Simulation summary

Compound  Symmetry  System  Method  Calculated band-gap energy [eV]  measured
Ag<sub>2</sub>SbGaSe<sub>4</sub>  Aem2  -  HSE  1.19  -
Ir7In  Fm-3m  -  HSEsol  0.00  -
Ni5GaP  P4/mmm  -  HSE12s+SOC  0.00  -
Cd<sub>4</sub>Te<sub>3</sub>Se  P-43m  (001) biaxial strain, ε<sub>∥</sub> = +1.6%, ε<sub>⊥</sub> = 0  PBEsol+D3  0.36  -
V<sub>6</sub>WFe  Amm2  biaxially strained by +1% in the (001) plane  GGA-PBEsol  0.00  -
CaAl2Sb  P4/mmm  on the lattice of CaIn2Sb  rev-vdW-DF2  0.00  -
Pd<sub>2</sub>CrTe<sub>4</sub>  C2/m  90° spin spiral  DFT-LDA  0.00  -
Li<sub>2</sub>TlGaSe<sub>4</sub>  Aem2  -  HSE  1.65  -
Cd<sub>4</sub>Be<sub>3</sub>S<sub>6</sub>Se  R3m  -  HSE  1.84  -
YRh2Al2  I4/mmm  -  HSE  0.00  -
LiSc2BiO6  R3  R3 order with 12% unlike pairs  r2SCAN+D3(BJ)  0.57  -
Au<sub>3</sub>TaTe<sub>4</sub>  P-42m  biaxially strained by +1% in the (001) plane  r²SCAN  0.00  -
TiWMn<sub>4</sub>  F-43m  -  r2SCAN+rVV10  0.00  -
Sr<sub>3</sub>Li<sub>2</sub>Zn<sub>2</sub>Sb<sub>4</sub>  P-3m1  -  HSE  0.00  -
Ni<sub>2</sub>Mo<sub>2</sub>AgCu<sub>3</sub>  P4mm  constrained to the Ti<sub>2</sub>Mo<sub>2</sub>AgCu<sub>3</sub> lattice  SG4  0.00  -
Zn<sub>4</sub>SSe<sub>3</sub>  Pmn2<sub>1</sub>  -  LAK  2.60  -
Mg<sub>2</sub>SbAs<sub>3</sub>  Cmc2<sub>1</sub>  -  HSE  1.17  -
Ca2Co2SiN  Immm  -1.5% biaxial strain in the (010) plane  MS1  0.00  -
Hf<sub>4</sub>N<sub>3</sub>  R-3m  biaxially strained by +3% in the (0001) plane  TM  0.00  -
HfZrAg<sub>8</sub>  C2/m  uniaxial strain ε = +1.2% along [100]  HSE  0.00  -
NiAgPd<sub>2</sub>In<sub>2</sub>  P3m1  biaxially strained by +1% in the (11-20) plane  HISS  0.00  -
molybdenum diphosphide  C2/m  uniaxial strain ε = -1.2% along [001]  OFR2  0.00  unstrained MoP2 (orthorhombic Cmc21): band gap 0 eV (metallic, no gap)
Sc6Ru3Au2  Immm  -  TM  0.00  -
Al<sub>4</sub>AsSb<sub>3</sub>  Pc  -  GGA-PBEsol  0.88  -